Au3 In3 Ni2 Pd4 (P3m1, #156) by r2SCAN → volume 16.2 Å3/atom
Ga5 Hf1 Mo1 Ni1 (Pmm2, #25) by SevenNet-l3i5 (machine-learned potential) → volume 15.5 Å3/atom
S5 Se2 Te1 Zr4 (P3m1, #156) by rev-vdW-DF2 → volume 23.9 Å3/atom
Fe1 Ni1 Pd1 Pt1 (Pmm2, #25), (100) in-plane biaxial strain of -1.2% by EAM (force field) → volume 12.8 Å3/atom
Sb2 Sc3 Te1 (C2/c, #15) by r2SCAN → volume 25.6 Å3/atom
rutile-type WO2, under 3 GPa pressure by LDA → volume 10.7 Å3/atom [experimental value: WO2 (P21/c) at ambient pressure: volume = 11.09 Å³/atom (diffraction)]
Pb2 S1 Te1 (R3m, #160) by r2SCAN → volume 30.5 Å3/atom
Fe1 Pd1 S2 (P-6m2, #187) by BEEF-vdW (remark: doubtful) → volume 16.2 Å3/atom
As2 K1 Tl1 Zn2 (P-3m1, #164) by r2SCAN-L → volume 25.9 Å3/atom
Cs2 F6 Na1 Zn1 (Fm-3m, #225), (111) in-plane biaxial strain of +1% by r2SCAN+SOC → volume 16.7 Å3/atom
Al2 Ta5 Ti1 (P-4m2, #115) by r2SCAN → volume 17.2 Å3/atom
Ag8 Ta1 (I4/mmm, #139) by r2SCAN → volume 17.5 Å3/atom
Cs2InCl5 (P4/mmm), +1% uniaxial strain along [100] by r2SCAN → volume 36.4 Å3/atom
In8As7Sb (R3) by r2SCAN → volume 26.8 Å3/atom
Ga2B2P3Sb (R3m), +1.5% biaxial strain in the (0001) plane by HSE06 → volume 17.9 Å3/atom
C8O4Se2 (Pnnm) by HSE06+D3 (remark: doubtful: it relaxed to a cell whose proportions differ from the given one's by over 8%) → volume 15.8 Å3/atom [experimental value: volume = 15.39 Å³/atom (diffraction)]
In1 Sc3 (Pm-3m, #221) by PBEsol → volume 22.2 Å3/atom [experimental value: In1 Sc3 (P63/mmc): volume = 23.13 Å³/atom (diffraction)]
Ge1 S4 Si1 (I-4, #82) by r2SCAN → volume 23.2 Å3/atom
Ni7 W6 (R-3m, #166), (0001) in-plane biaxial strain of +1% by PBEsol → volume 12.7 Å3/atom
CaMnO2 (P4/mmm) by LDA (remark: not the ground state) → volume 11.1 Å3/atom
CdZn2SeTe2 (P3m1), +1.5% uniaxial strain along [11-20] by MACE-MPA-0 (machine-learned potential) → volume 30.2 Å3/atom
In1 Te1 (Pm-3m, #221) by r2SCAN → volume 28.8 Å3/atom [experimental value: In1 Te1 (Fm-3m): volume = 29.22 Å³/atom (diffraction)]
Cu4 O5 Sn1 (I4/m, #87) by r2SCAN → volume 10.7 Å3/atom
Ca3MgZn2N2P2 (Pm) by PET-OMat-S (machine-learned potential) → volume 17.9 Å3/atom
Fe3 Ir2 Ni6 Pd1 (Pmm2, #25) by SevenNet-l3i5 (machine-learned potential) → volume 12.2 Å3/atom
As1 Mg6 Pd8 Sb1 (P2/m, #10), (001) in-plane biaxial strain of +1% by PET-MAD-S 1.6 (machine-learned potential) → volume 16.3 Å3/atom
Mo1 N6 Ta1 W4 (P3m1, #156) by PBEsol → volume 11.7 Å3/atom
ZnCs2CdF6 (P4/mmm), at 3 GPa by LDA → volume 14.9 Å3/atom
Ag5FCl4 (I4/mmm), +2.4% biaxial strain in the (001) plane by PET-OMAD-S (machine-learned potential) → volume 20.9 Å3/atom
Bi1 Ca1 P1 Sr2 (P4/mmm, #123), under 3 GPa pressure by LDA → volume 31.3 Å3/atom
Cd2 Ga1 Li1 S1 Se3 (Cc, #9) by PBEsol → volume 24.7 Å3/atom
Al6 Ni1 Rh5 (Cmmm, #65) by HSE12 → volume 12.8 Å3/atom